Cu4Zr2Se3S3 (Cm) | GGA-PBEsol | G_VRH 22.86 GPa | E_Hill 60.27 GPa | highest Γ-point phonon frequency of the simulation cell 361.9 1/cm | Cu2ZrS3–Cu2ZrSe3 mixing energy (C2/m endmembers as reference) 9.483 meV per atom | ν_H 0.318 | polycrystalline longitudinal sound velocity 3.943 km s⁻¹
tetragonal PbTiO3 (P4mm) | PET-OMAD-S (machine-learned potential) | G_VRH 42.77 GPa | E_Hill 107.9 GPa | C11 228.6 GPa | C12 100.0 GPa | C13 71.34 GPa | C33 48.43 GPa [experiment: Young's modulus = 81 GPa (298 K), C11 = 235 GPa (single crystal, Brillouin scattering), C12 = 101 GPa (Brillouin scattering), C13 = 99 GPa (single crystal, Brillouin scattering), C33 = 105 GPa (single crystal, Brillouin scattering)]
TaCr (No. 221) | PET-OMAD-S (machine-learned potential) | G_VRH 55.97 GPa | E_Hill 154.2 GPa | C11 327.9 GPa | C12 150.3 GPa | C44 40.72 GPa | ν_H 0.377
Al4S4BrClI2 (No. 1) | MACE-MPA-0+D3(BJ) (machine-learned potential) | G_VRH 6.66 GPa | E_Hill 16.85 GPa | ν_H 0.266
BaAgAl6 (No. 123) | PET-OMat-S (machine-learned potential) | G_VRH 25.78 GPa | E_Hill 67.02 GPa | C11 92.43 GPa | C12 17.63 GPa | C13 49.08 GPa | C33 97.98 GPa
Cs2ZnO2 (No. 139) | PET-OMat-S (machine-learned potential) | G_VRH 8.39 GPa | E_Hill 22.08 GPa | C11 24.47 GPa | C12 12.52 GPa | C13 16.60 GPa | C33 53.99 GPa
TiSiC2 (No. 160) | r²SCAN | G_VRH 77.30 GPa | E_Hill 204.2 GPa | C11 359.8 GPa | C12 106.9 GPa | C13 97.91 GPa
TiRu2Si (No. 225) | PET-OMAD-S (machine-learned potential) | G_VRH 137.5 GPa | E_Hill 346.8 GPa | C11 454.5 GPa | C12 135.9 GPa | C44 124.6 GPa | ν_H 0.261
In2AlGaTeSe3 (Cm) | GGA-PBEsol | G_VRH 15.34 GPa | E_Hill 37.78 GPa | highest Γ-point phonon frequency of the simulation cell 385.6 1/cm | In2AlGaSe4–In2AlGaTe4 mixing energy (Cm endmembers as reference) 8.613 meV per atom | ν_H 0.232 | polycrystalline longitudinal sound velocity 2.858 km s⁻¹
CaYSe2 (No. 166) | SevenNet-l3i5 (machine-learned potential) | G_VRH 24.92 GPa | E_Hill 65.04 GPa | C11 86.83 GPa | C12 33.29 GPa | C13 45.73 GPa | C33 77.72 GPa
Cd3Zn2SeTe4 (No. 119) | PET-OMat-S+D3(BJ) (machine-learned potential) | G_VRH 15.68 GPa | E_Hill 42.13 GPa | C11 70.02 GPa | C12 24.77 GPa | C13 38.70 GPa | C33 58.42 GPa
HfNiZn2 (F-43m) | MACE-MPA-0 (machine-learned potential) | G_VRH 38.87 GPa | E_Hill 106.0 GPa | C11 155.1 GPa | C12 116.6 GPa | C44 61.92 GPa | ν_H 0.363
TiMo2RuN2 (No. 44) | SevenNet-0 (machine-learned potential) | G_VRH 62.06 GPa | E_Hill 168.8 GPa | ν_H 0.359 | polycrystalline longitudinal sound velocity 5.774 km s⁻¹ | transverse sound velocity v_t of the polycrystalline aggregate 2.704 km s⁻¹ | elastic Debye temperature θ_D 395.6 K
Mn4Pd3Ni (No. 123) | MACE-MPA-0 (machine-learned potential) | G_VRH 49.04 GPa | E_Hill 132.8 GPa | C11 187.4 GPa | C12 124.8 GPa | C13 143.7 GPa | C33 168.6 GPa
In2Ga2As3Sb (No. 160) | PET-OMAD-S (machine-learned potential) | G_VRH 27.06 GPa | E_Hill 69.43 GPa | C11 93.88 GPa | C12 34.27 GPa | C13 29.63 GPa | C33 104.7 GPa
LaYAgMg (No. 99) | PET-MAD-S 1.6 (machine-learned potential) (remark: doubtful: it relaxed to a cell whose proportions differ from the given one's by over 8%) | G_VRH 17.75 GPa | E_Hill 46.98 GPa | C11 57.60 GPa | C12 33.85 GPa | C13 39.87 GPa | C33 56.54 GPa